DFT results

1. 2H-WSe2 [P63/mmc]: PBE+D3(BJ) ρ 9.532 g/cc, mean nearest-neighbour distance 2.534 Å, cell parameter a 3.279 Å, c 12.79 Å, average distance from Se to its 3 nearest neighbors 2.534 Å; vs measured: density 9.2 g/cm³ (hexagonal, 298 K), a = 3.286 Å (2H)
2. Li2ZnO2 [P-3m1]: DFT (PBEsol) ρ 4.271 g/cc, mean nearest-neighbour distance 1.962 Å, cell parameter a 3.128 Å, c 5.106 Å, average distance from Zn to its 6 nearest neighbors 2.180 Å
3. orthorhombic SiS2 [Ibam]: PBE+D3(BJ) ρ 2.156 g/cc, mean nearest-neighbour distance 2.140 Å, cell parameter a 5.392 Å, unit-cell parameter b 9.543 Å, c 5.520 Å, average distance from S to its 2 nearest neighbors 2.140 Å; vs measured: density 2.04 g/cm³ (orthorhombic), a = 5.564 Å (structure determination, on the paper's own axes)
4. MnNiSTe [P3m1]: DFT (PBE) (remark: doubtful) ρ 6.427 g/cc, mean nearest-neighbour distance 2.536 Å, cell parameter a 3.718 Å, c 5.898 Å, average distance from S to its 6 nearest neighbors 2.511 Å